BaMgZnGa2 (F222) | vdW-DF-cx | density of states within about 0.4 eV of the Fermi level: 0.451 states/eV per atom
cubic ordered KCd0.5Zn0.5F3 (Fm-3m), cell parameters taken from Rb2CdZnF6 | DFT-PBEsol | shear modulus (Hill average): 24.20 GPa | Young's modulus (Hill average): 64.35 GPa | elastic constant C11: 114.0 GPa | elastic constant C12: 37.36 GPa | elastic constant C44: 17.62 GPa
monoclinic Hf3SSe3Te2 (Cm), +0.8% biaxial strain parallel to (100) | r2SCAN+D3(BJ) | volume: 27.0 Å³ per atom
monoclinic Zr2SnSSe5 (Cm), -0.8% biaxial strain parallel to (001) | rev-vdW-DF2 | calculated band gap: 0.00 eV
RhSn2 (I4/mcm), +1% biaxial strain in the (110) plane | DFT-r2SCAN | density of states within about 0.2 eV of the Fermi level: 0.391 states/eV per atom | energy relative to the unstrained cell: 2.206 meV/atom | mean in-plane stress, positive in tension: 2.011 GPa
orthorhombic ordered Zn0.25Hg0.75S0.5Se0.5 (Fmm2) | PET-OMat-S (machine-learned potential) | bulk modulus: 48 GPa
orthorhombic BaMg3O4 (Cmmm) | DFT-r2SCAN | density: 4.616 g/cm³ | mean distance to the nearest neighbour: 2.219 Å | lattice constant a: 6.611 Å | lattice constant b: 9.271 Å | lattice constant c: 3.219 Å | mean distance from the Mg site to its 6 nearest neighbours: 2.255 Å
hexagonal Cr4Al2SiC (P-6m2) | PBEsol+DMFT | calculated band gap: 0.00 eV
Cu3Ti-type Cu3Sn | DFT-r2SCAN | lattice constant a: 4.282 Å | lattice constant b: 5.474 Å | lattice constant c: 4.800 Å | density: 9.130 g/cm³ | mean distance to the nearest neighbour: 2.612 Å | shortest distance from Cu to its first shell of neighbours: 2.581 Å; vs expt.: a = 4.32, b = 5.49, c = 4.74 Å (diffraction, on the paper's own axes), density 8.9 g/cm³ (orthorhombic Cu3Ti type)
hexagonal BaSc2Al2O7 (P6_3/m), at 4.5 GPa | DFT-r2SCAN | volume: 13.1 Å³ per atom
alpha-quartz SiO2 | LAK | median energy of the optical transitions: 14.54 eV
PtSc2SnO6 (R3) | DFT-r2SCAN | formation energy: -2.26 eV per atom